Simulation summary

1. double perovskite Cs2NaSmCl6: PBEsol density of states within about 0.2 eV of the Fermi level 1.118 states/eV per atom, spin polarisation near the Fermi level 100 %, largest spin moment on one atom 5.045 μB
2. V7Ir (Im-3m, cubic): r²SCAN density of states within about 0.2 eV of the Fermi level 1.178 states/eV per atom, shear modulus (Hill average) 38.39 GPa, Young's modulus (Hill average) 109.0 GPa, elastic constant C11 337.7 GPa, elastic constant C12 168.7 GPa, elastic constant C44 21.19 GPa
3. HgSnSeTe (Amm2, orthorhombic), same cell size and shape as PbSnSeTe: HISS calculated band gap 0.00 eV
4. Fe2Te3O12 (P21/c, monoclinic): r2SCAN+rVV10 (remark: not the ground state) mean electron effective mass 1.75 electron masses
5. Ti2SnN (P63/mmc, hexagonal), biaxial ε∥ = -1%, (0001) plane: N12 density of states within about 0.2 eV of the Fermi level 0.779 states/eV per atom, energy relative to the unstrained cell 2.757 meV/atom, mean in-plane stress, positive in tension -2.087 GPa
6. La9Mn2Sn3 (P-3m1, trigonal): PBEsol formation energy -0.37 eV per atom
7. Al2PAs (Pmn21, orthorhombic), -1.2% strain applied along the [010] axis: PBEsol (remark: without LO-TO splitting) highest zone-center phonon frequency 444 cm⁻¹
8. La3Zn2Hg4 (C2/m, monoclinic): PBEsol density 10.33 g/cm³, mean distance to the nearest neighbour 2.904 Å, lattice constant a 11.05 Å, lattice constant b 4.851 Å, lattice constant c 9.073 Å, β of the conventional cell 116.9 °
9. TaVTi2Se8 (P-1): rVV10 net magnetic moment 0.13 μB per atom
10. Mg3Hg2Se5 (I-4m2, tetragonal), biaxial ε∥ = +0.75%, (001) plane: LAK calculated band gap 1.19 eV
11. montroydite (mercury oxide), -1.5% strain applied along the [100] axis: r2SCAN+D3(BJ) lattice constant a 6.586 Å, lattice constant b 5.515 Å, lattice constant c 3.568 Å, density 11.10 g/cm³, mean distance to the nearest neighbour 2.054 Å, shortest distance from O to its first shell of neighbours 2.054 Å [measured: HgO (Pnma): a = 6.613, b = 5.521, c = 3.522 Å (diffraction, on the paper's own axes); unstrained HgO (montroydite, orthorhombic, Pnma): density 11.1 g/cm³ (277 K)]
12. TiRhCoPb (F-43m, cubic): EV93 (remark: not the ground state) density of states within about 0.2 eV of the Fermi level 0.334 states/eV per atom, mean Fermi velocity 2.110 10⁵ m/s, spin polarisation near the Fermi level 39.71 %, largest spin moment on one atom 1.507 μB
13. NaScTe2 (R-3m, rhombohedral): HSE06 calculated band gap 1.44 eV [measured: band gap 1.2 eV (powder, optical absorption)]
14. Na4NiPtSe4 (Cm, monoclinic): r²SCAN calculated smallest direct gap 1.165 eV
15. In4SiS4 (Cc, monoclinic): r²SCAN lattice constant a 13.84 Å, lattice constant b 11.01 Å, lattice constant c 6.738 Å, density 4.381 g/cm³, mean distance to the nearest neighbour 2.437 Å, β of the conventional cell 114.7 °
16. TiRu5CoAl5 (I-4m2, tetragonal): rev-vdW-DF2 (remark: doubtful: it includes the strain energy of another functional's geometry) formation energy -0.67 eV per atom
17. Cu2NiO2 (C2/c, monoclinic), AFM ↑↓↑↓: PBEsol mean distance to the nearest neighbour 1.849 Å
18. VCo2Pb (Fm-3m, cubic): PBEsol density of states within about 0.2 eV of the Fermi level 1.201 states/eV per atom, mean Fermi velocity 1.362 10⁵ m/s, spin polarisation near the Fermi level 55.80 %, shear modulus (Hill average) 51.47 GPa, Young's modulus (Hill average) 141.0 GPa, elastic constant C11 217.7 GPa
19. thorium nitride fluoride (R-3m, rhombohedral): SevenNet-0 (machine-learned potential) bulk modulus 112 GPa
20. ScTlTe3 (Cmc21, orthorhombic): LDA density of states within about 0.2 eV of the Fermi level 0.138 states/eV per atom
21. HfTiAsSb (P63mc): r²SCAN volume 21.1 Å³ per atom
22. BeCd3S2Te2 (R3m): optB88-vdW volume 27.3 Å³ per atom
23. Cr2CoGe (P4/mmm, tetragonal): MACE-MPA-0 (machine-learned potential) (remark: doubtful: the cell is unstable against strain in DFT) elastic constant C11 125.7 GPa, elastic constant C12 147.6 GPa, elastic constant C13 131.4 GPa, elastic constant C33 251.4 GPa, elastic constant C44 109.9 GPa
24. Ge3Si3N8 (R3), -1.5% uniaxial strain along [0001]: GLLB-SC calculated smallest direct gap 5.035 eV